Task: estimate the RPBE result for SrCdSnH2 [P3m1, no. 156].
Answer: bulk modulus 31 GPa

Q: What does LDA give for the (100) surface plane of CoNiSi4 [C2/m, no. 12] (18.7 Å film)?
A: The near-Fermi-level density of states (DOS, window half-width ≈ 0.2 eV) is 0.215 states/eV per atom.

Task: estimate the PBE result for In5GaAl2P8 [Fmm2, no. 42].
Answer: heat of formation -0.35 eV atom⁻¹

Task: estimate the revTPSS result for ScHf2ZrN [Cmcm, no. 63] (remark: doubtful: it includes the strain energy of another functional's geometry).
Answer: ΔH_mix relative to ScZr3N (Cmcm) and ScHf3N (Cmcm) -15.10 meV per atom

Q: What does SCAN give for AlSb?
A: The volume per atom is 29.4 Å^3/atom.
Experiment gives AlSb (F-43m) a volume of 28.86 Å³/atom (diffraction).

Task: estimate the HSE06@PBE result for a two-dimensional (2D) nanosheet of CaH4CdO4 [P2/m, no. 10] (3 layers).
Answer: computed E_g (direct) 4.413 eV

Task: estimate the PBE result for V_{Ni}^{0} (site 2 of 2) in PdNiGeSi [Pm, no. 6] (32-atom cell, from the pure elements) (remark: doubtful: it includes the strain energy of another functional's geometry).
Answer: energy of formation 1.05 eV

Task: estimate the PBE result for mixed-valence perovskite CsAuI3.
Answer: heat of formation -0.86 eV atom⁻¹

Task: estimate the LAK result for a two-dimensional (2D) nanosheet of HPbOCl [C2/m, no. 12] (2 layers).
Answer: EA 2.57 eV

Q: What does PBE0 give for 2H delafossite CuAlO2?
A: The computed largest gap near E_F is 4.208 eV and the computed highest occupied to lowest unoccupied eigenvalue gap is 4.208 eV.

Q: What does PBE give for the (11-20) surface plane of Ga5As4Sb [R3m, no. 160] (4.1 Å film)?
A: The surface energy γ is 0.39 J/m^2.

Task: estimate the PBE result for a two-dimensional (2D) nanosheet of InGaS2.
Answer: a-axis lattice constant 3.769 Å and z_max − z_min of the atomic positions 4.946 Å

Task: estimate the WC result for the (11-20) surface plane of CdZnTe2 [P3m1, no. 156] (9.0 Å film).
Answer: computed band gap 1.85 eV

Q: What does PBE give for the (010) surface plane of Si2GeN4 [P2_1/m, no. 11] (7.5 Å film)?
A: The mean distance to the closest neighbouring atom is 1.715 Å, the film thickness (nucleus to nucleus) is 6.544 Å and the shortest interatomic distance is 1.613 Å.

Q: What does PBE give for the (001) surface plane of KSbS2 [C2/c, no. 15] (5.9 Å film)?
A: The surface energy γ is 0.12 J/m^2.

Task: estimate the r²SCAN result for the (10-11) surface of Ag [R-3m] (12.3 Å film).
Answer: surface energy γ 0.94 J/m^2
As measured, Ag (Fm-3m) has a mean surface energy of 1.1 J/m² (at the melting point).